P4N4Br8 (P42/n): calculated and measured properties

### Density
| source | value | notes |
|---|---|---|
| r2SCAN+rVV10 | 3.53 g/cm³ | calculated |
| expt. | 3.439 g/cm³ | single crystal, X-ray |

### Volume
| source | value | notes |
|---|---|---|
| r2SCAN+rVV10 | 24.09 Å³/atom | calculated |
| expt. | 24.20 Å³/atom | diffraction |